First-principles data

crystal, space group, case, functional, remark, average volume per atom [Å3/atom], experiment
C2HgN2Se2, P2_1/c, -, r²SCAN+D3(BJ), -, 21.2, -
Co3GaAl2, P4/mmm, -, r2SCAN meta-GGA, -, 11.3, -
Co2MoW2Si4, P3m1, -, HSE06 hybrid DFT, -, 14.6, -
CBrN, Pmmn, (010)-plane biaxial strain: +0.8%, HSE06+D3, -, 24.1, -
CsCuO, I4/mmm, -, GGA-PBEsol, -, 23.7, CsCuO (Ama2): volume 25.60 Å³/atom (diffraction)
Al2S3, I41md, -, HSE06 hybrid DFT, -, 24.0, -
NiCs2TeO6, P-3m1, -, SG4, -, 18.4, -
Rh3CaGe2, P6/mmm, -2% [0001] uniaxial strain, GGA-PBEsol, -, 16.7, -
SnHf4S9Se, P3m1, under an applied pressure of 2 GPa, r²SCAN+D3(BJ), -, 21.5, -
Al4SrBaO4Se4, C222, -, GGA-PBEsol, -, 22.1, -
CsHgGaF6, P312, -, HSE06 hybrid DFT, -, 20.2, -
Ni2PdB, Cmcm, -, r2SCAN meta-GGA, -, 10.3, -
In2AuAg3MgCa, Cm, -, SevenNet-0 (machine-learned potential), -, 20.9, -
B1 YTe, -, -, HSE06 hybrid DFT, -, 28.9, volume 28.30 Å³/atom (diffraction)
beta-TaLi3O4, -, -1% [100] uniaxial strain, GGA-PBEsol, -, 9.2, unstrained TaLi3O4 (C2/c): volume 9.39 Å³/atom (diffraction)
K2MgSiTeSe3, Cm, -, GGA-PBEsol, -, 27.4, -
SnReTeS2Se, Cm, (010)-plane biaxial strain: -1.5%, GGA-PBEsol, -, 22.6, -
In2AlN2P, P3m1, -, PET-OMAD-S (machine-learned potential), -, 16.7, -
ZnAg2GeS2Se2, Fmm2, -, HSE06 hybrid DFT, -, 23.4, -
In8As3Sb5, C222, -, SevenNet-l3i5 (machine-learned potential), -, 26.6, -
LaBa2SbO6, R-3, -, PET-OMat-S (machine-learned potential), -, 16.6, -
BiCoRbCl6, P312, "AFM, alternating (0001) planes", r2SCAN meta-GGA, -, 31.4, -
Nb2Zr2Ge3, C2/m, -, HISS, -, 18.2, -
Ru2NdCP, Cmcm, -, SevenNet-0 (machine-learned potential), -, 15.4, -
La3Sb2Te, P-3m1, -, HSE06 hybrid DFT, -, 34.5, -
SnPtHf6, P-3, -, r2SCAN meta-GGA, -, 20.4, -
ordered Ge0.5Si0.5O2, P-42_1m, (100)-plane biaxial strain: -0.8%, rigid-ion Morse (force field), -, 8.8, -
InB2NSb2, P3m1, -, rMS-RPBEl, -, 18.0, -
PdPtSi, F-43m, -, GGA-PBEsol, -, 15.2, -
SnGe2SSe2, P3m1, -, PET-MAD-S 1.6 (machine-learned potential), doubtful: it relaxed to a cell whose proportions differ from the given one's by over 8%, 24.6, -
CoCu3Al6, P3m1, -, GGA-PBEsol, -, 14.1, -
CoRuAcO6, P312, (10-10)-plane biaxial strain: -2%, PET-OMat-S (machine-learned potential), -, 13.1, -